DFT results

Measurements on MnGa2Se4 (I-4) find a volume of 24.76 Å³/atom (diffraction). DFT (r2SCAN) gives MnGa2Se4 [I-4] a mean atomic volume of 25 Å³ per atom.

r2SCAN+rVV10 predicts that NaPtCl5 [C2/c] has a mean atomic volume of 23 Å³ per atom.

r2SCAN+U+rVV10 predicts that RbTi₂Br₆ [C2/m, No. 12] has a mean atomic volume of 34 Å³ per atom.

DFT (r2SCAN) predicts that Ni12CuSn3 [P4/mmm] has a mean atomic volume of 12 Å³ per atom.

DFT (r2SCAN) gives FeNi₅ [C2/m, No. 12] a mean atomic volume of 11 Å³ per atom.

DFT (r2SCAN) predicts that HfTiP [Pnma, No. 62] has a mean atomic volume of 16 Å³ per atom.

Measurements on TiPt (Pm-3m) find a volume of 16.26 Å³/atom (diffraction). DFT (r2SCAN) predicts that TiPt [Cmcm, No. 63] has a mean atomic volume of 16 Å³ per atom.

DFT (r2SCAN) gives Ti₆RhSe₂ [P6̄2m, No. 189] a mean atomic volume of 16 Å³ per atom.

DFT (r2SCAN) gives SrPd₂Zn₉ [I4₁/amd, No. 141] a mean atomic volume of 16 Å³ per atom.

DFT (r2SCAN) predicts that Eu₃TaO₆ [R3̄, No. 148] has a mean atomic volume of 16 Å³ per atom.

Measurements on C7H9FN2O2 (P-1) find a volume of 9.72 Å³/atom (296 K, diffraction). r2SCAN+rVV10 predicts that C₇H₉FN₂O₂ [P1̄, No. 2] has a mean atomic volume of 9 Å³ per atom.

r2SCAN+rVV10 gives K₂Na₃TlCl₆ [C2/m, No. 12] a mean atomic volume of 26 Å³ per atom.

r2SCAN+rVV10 gives CsRbSiSe₂S [C2/m, No. 12] a mean atomic volume of 33 Å³ per atom.

r2SCAN+rVV10 gives CaHfSb [P4/nmm, No. 129] a mean atomic volume of 26 Å³ per atom.

DFT (r2SCAN) gives BaNiAs [P6₃/mmc, No. 194] a mean atomic volume of 24 Å³ per atom.

DFT (r2SCAN) gives CaCoRuSi₂ [I4̄m2, No. 119] a mean atomic volume of 16 Å³ per atom.